PBE+D3(BJ) run on Al₄TeSeS₂ [P3m1] (remark: without LO-TO splitting) finished: highest zone-center phonon frequency = 467 cm⁻¹
PET-MAD-S 1.6 (machine-learned potential) run on Cs5Cl4I [P4/mmm] (remark: without LO-TO splitting) finished: highest zone-center phonon frequency = 154 cm⁻¹
PET-OMat-S (machine-learned potential) run on MgCu2-type Al₂Lu (remark: without LO-TO splitting) finished: highest zone-center phonon frequency = 411 cm⁻¹
PET-OMat-S (machine-learned potential) run on CuTa [C2/m] (remark: without LO-TO splitting) finished: highest zone-center phonon frequency = 266 cm⁻¹
AM05 run on TiMo [Cmmm], +3.6% shear strain between [100] and [010] (remark: without LO-TO splitting) finished: highest zone-center phonon frequency = 241 cm⁻¹
DFT-PBEsol run on ZnBa₂TeO₆ [Fm3̄m], (001) in-plane biaxial strain of -1% (remark: without LO-TO splitting) finished: highest zone-center phonon frequency = 687 cm⁻¹
SevenNet-l3i5 (machine-learned potential) run on CoMnB₂ [I4̄m2] (remark: without LO-TO splitting) finished: highest zone-center phonon frequency = 613 cm⁻¹
SevenNet-l3i5 (machine-learned potential) run on HfGeO4 [I-4m2] (remark: without LO-TO splitting) finished: highest zone-center phonon frequency = 699 cm⁻¹
PET-OMat-S (machine-learned potential) run on Zn₄Ni₅Si [P4/mmm] (remark: without LO-TO splitting) finished: highest zone-center phonon frequency = 343 cm⁻¹
DFT-PBEsol run on rhombohedral barium titanate [R3m], under biaxial strain of +4.5% in the (0001) plane, other dimensions fixed (remark: without LO-TO splitting) finished: highest zone-center phonon frequency = 532 cm⁻¹ [observed: unstrained BaTiO3 (R3m): highest zone-centre phonon = 522 cm⁻¹ (single crystal, Raman scattering)]
DFT-r2SCAN run on ordered Ga₀.₅Al₀.₅As [P3m1] (remark: without LO-TO splitting) finished: highest zone-center phonon frequency = 360 cm⁻¹
DFT-PBE run on ordered Si₀.₅Ge₀.₅O₂ [Cmmm] (remark: without LO-TO splitting) finished: highest zone-center phonon frequency = 846 cm⁻¹
r²SCAN+rVV10 run on titanium disulfide [P3̄m1] (remark: without LO-TO splitting) finished: highest zone-center phonon frequency = 377 cm⁻¹
SCC-DFTB (tight binding) run on hexagonal diamond (carbon), (0001) in-plane biaxial strain of -2% (remark: without LO-TO splitting) finished: highest zone-center phonon frequency = 1552 cm⁻¹ [observed: unstrained C (diamond, Fd-3m): highest zone-centre phonon = 1332 cm⁻¹ (single crystal, T2g, Raman)]
DFT-PBE run on cubic CsO₄Cl [F4̄3m], (001) in-plane biaxial strain of +0.8% (remark: without LO-TO splitting) finished: highest zone-center phonon frequency = 1013 cm⁻¹
DFT-PBEsol run on ZnGa₃ [Pm3̄m], in the unit cell of Au₃Zn (remark: without LO-TO splitting) finished: highest zone-center phonon frequency = 176 cm⁻¹
PET-OMAD-S (machine-learned potential) run on PbMoCSn [Pmm2] (remark: without LO-TO splitting) finished: highest zone-center phonon frequency = 634 cm⁻¹
DFT-PBE run on B1 lead telluride (remark: without LO-TO splitting) finished: highest zone-center phonon frequency = 27 cm⁻¹ [observed: highest zone-centre phonon = 31.46 cm⁻¹ (rocksalt, 296 K, inelastic neutron scattering)]
MACE-MPA-0 (machine-learned potential) run on manganese selenide [P6₃/mmc], (101̄0) in-plane biaxial strain of +1% (remark: without LO-TO splitting) finished: highest zone-center phonon frequency = 175 cm⁻¹
rigid-ion Morse (force field) run on ordered Mg₀.₅Zn₀.₅O [Pmc2₁], +1.6% [100] uniaxial strain (remark: without LO-TO splitting) finished: highest zone-center phonon frequency = 637 cm⁻¹
DFT-PBEsol run on zinc-blende boron arsenide (remark: without LO-TO splitting) finished: highest zone-center phonon frequency = 690 cm⁻¹ [observed: highest zone-centre phonon = 698 cm⁻¹ (zinc blende, single crystal, 294 K, Raman spectroscopy)]
PET-OMat-S (machine-learned potential) run on ordered PtGe₀.₅Si₀.₅ [Pmma] (remark: without LO-TO splitting) finished: highest zone-center phonon frequency = 331 cm⁻¹
DFT-PBEsol run on RuLiN [P6₃mc], (0001) in-plane biaxial strain of +2.4% (remark: without LO-TO splitting) finished: highest zone-center phonon frequency = 610 cm⁻¹
PET-OMat-S (machine-learned potential) run on CuRh [Cmmm] (remark: without LO-TO splitting) finished: highest zone-center phonon frequency = 245 cm⁻¹
PET-OMat-S (machine-learned potential) run on PtWTi₂Si₄ [Pm] (remark: without LO-TO splitting) finished: highest zone-center phonon frequency = 413 cm⁻¹
MACE-MPA-0 (machine-learned potential) run on lithium scandate [P4₁2₁2] (remark: without LO-TO splitting) finished: highest zone-center phonon frequency = 619 cm⁻¹
GFN1-xTB (tight binding) run on ordered Si₀.₅Ge₀.₅ [P3̄m1], (0001) in-plane biaxial strain of +1.2% (remark: without LO-TO splitting) finished: highest zone-center phonon frequency = 408 cm⁻¹ [observed: Si0.5Ge0.5 (diamond-type random alloy, Fd-3m): highest zone-centre phonon = 490 cm⁻¹ (film, 300 K, Raman scattering)]
SevenNet-l3i5 (machine-learned potential) run on SnHfSr₂O₆ [I4/m] (remark: without LO-TO splitting) finished: highest zone-center phonon frequency = 775 cm⁻¹
DFT-PBEsol run on PbSiC₂ [R3m] (remark: without LO-TO splitting) finished: highest zone-center phonon frequency = 807 cm⁻¹
MACE-MPA-0 (machine-learned potential) run on GaPdCo₆N₂ [P4/mmm] (remark: without LO-TO splitting) finished: highest zone-center phonon frequency = 498 cm⁻¹
SevenNet-0 (machine-learned potential) run on Au₂Sc [P6/mmm], external pressure of 3 GPa (remark: without LO-TO splitting) finished: highest zone-center phonon frequency = 140 cm⁻¹
DFT-PBE run on ZnCdSeTe [R3m], (101̄0) in-plane biaxial strain of +1.2% (remark: without LO-TO splitting) finished: highest zone-center phonon frequency = 167 cm⁻¹